Simulation summary

## B2 NiAl
MS2 results
volume per atom: 11.7 Å^3/atom
expt.: volume = 11.96 Å³/atom (diffraction)

## Ca2SeO (P4/mmm)
LDA results
volume per atom: 19.4 Å^3/atom